Calculated properties

With DFT-LDA, we obtain for MoSTe in Cm a theoretical E<sub>g</sub>^dir of 0.958 eV.

Calculations on NbMnCoAl in F-43m with DFT (r2SCAN) yield an average electron effective mass of 1.00 m₀.

Experiment gives unstrained Fe0.5Ni0.5 (alloy, Fm-3m) an ordered moment of 2.54 μB (single crystal, for Fe, 300 K, disordered, neutron scattering). Calculations on L10 NiFe (-0.5% uniaxial strain along [100]) with DFT-LDA yield a DOS within ~0.2 eV of E<sub>F</sub> of 0.656 states/eV per atom, a ⟨v<sub>F</sub>⟩ of 4.362 10⁵ m/s, a spin polarisation of the electronic states near the Fermi level of -42.24 % and a highest spin magnetic moment among all atomic sites of 2.576 μ_B.

With DFT (PBE), we obtain for CuGa2Al3O8 in P1 an orientationally averaged effective hole mass (harmonic average) of 5.686 m₀.

Calculations on ordered In<sub>0.5</sub>Ga<sub>0.5</sub>S<sub>0.5</sub>Se<sub>0.5</sub> in R3m (-3% uniaxial strain along [11-20]) with PBE+D3(BJ) (remark: without LO-TO splitting) yield a maximum zone-center phonon frequency (no LO-TO splitting) of 299 cm-1.

With DFT (PBEsol), we obtain for TiH<sub>2</sub> in I4/mmm (on the lattice of ZrH2) a DOS within ~0.2 eV of E<sub>F</sub> of 0.445 states/eV per atom, a ⟨v<sub>F</sub>⟩ of 2.184 10⁵ m/s, a ħω_p (directional average) of 2.581 eV, an ω<sub>p</sub> (basal plane) of 2.505 eV, a ħω_p,c of 2.728 eV and a (ρλ)_avg over directions of 20.70 10⁻¹⁶ Ω m².

With r2SCAN+D3(BJ), we obtain for PbHgTe2 in R3m an orientationally averaged effective hole mass (harmonic average) of 0.351 m₀.

Calculations on ordered Hf<sub>0.5</sub>Zr<sub>0.5</sub>GeO<sub>4</sub> in P2 with DFT (r2SCAN) (remark: doubtful) yield an orientationally averaged effective hole mass (harmonic average) of 2.529 m₀.

Calculations on TiSiC2 in P63mc (-3% uniaxial strain along [1-100]) with GLLB-SC yield a theoretical E<sub>g</sub>^dir of 1.742 eV.

With CHGNet 0.3.0 (machine-learned potential), we obtain for cubic WO<sub>3</sub> (-1% biaxial strain in the (110) plane) a lowest ω<sub>opt</sub>(Γ) (< 0 if imaginary) of -163.3 cm-1.

Calculations on ordered Sn<sub>0.5</sub>Si<sub>0.5</sub>O<sub>2</sub> in Cmmm (+0.5% uniaxial strain along [100]) with DFT (PBE) yield a longest center-to-vertex distance in the Si coordination polyhedron of 1.878 Å and a ⟨ε<sub>⊥</sub>⟩ of -0.103 %.

With DFT (PBEsol), we obtain for Hf<sub>3</sub>Nb<sub>3</sub>C<sub>2</sub>N<sub>4</sub> in Cm a DOS within ~0.4 eV of E<sub>F</sub> of 0.330 states/eV per atom and an E<sub>rel</sub> (reference: C2/m ordering, 50% unlike pairs) of -2.355 meV atom⁻¹.

With rigid-ion Morse (force field), we obtain for Mg2Zn3O5 in Cm (+1.2% biaxial strain in the (001) plane) a mean atomic volume of 11.9 Å^3/atom.

Experimentally, CoO (Fm-3m) has an ordered moment of 3.8 μB (for Co, bulk). With DFT (r2SCAN), we obtain for CoO in R3m a highest spin magnetic moment among all atomic sites of 2.333 μ_B.

With AM05, we obtain for TiTaSi4 in F222 (+4.5% uniaxial strain along [100], other dimensions held) a theoretical band gap of 0.00 eV.

As measured, NiCl2 (R-3m) at ambient pressure has a volume of 20.31 Å³/atom (diffraction). Calculations on CdCl2-type NiCl<sub>2</sub> (at 4.5 GPa) with DFT-LDA yield a mean atomic volume of 16.4 Å^3/atom.